DFT results

r2SCAN+rVV10 run on CuPSe3 [No. 12] finished: magnetic moment = 0.00 μB per atom
r2SCAN+U run on Li2Fe2TiO5 [No. 1] finished: magnetic moment = 0.00 μB per atom
r2SCAN+U+rVV10 run on VCl3·6H2O [P21/c] finished: magnetic moment = 0.09 μB per atom
r²SCAN run on NpCo2 [No. 160] finished: magnetic moment = 0.00 μB per atom
r²SCAN run on L10 VIr [No. 123] finished: magnetic moment = 0.00 μB per atom
r²SCAN run on Mn2CoGe [No. 123] finished: magnetic moment = 2.23 μB per atom; vs observed: Mn2CoGe (F-43m): saturation moment per atom = 0.7475 μB (polycrystal, 5 K, SQUID)
r²SCAN run on MgZr5Zn3 [P63/mcm] finished: magnetic moment = 0.00 μB per atom
r2SCAN+U run on Na2PuO3 [No. 15] finished: magnetic moment = 0.00 μB per atom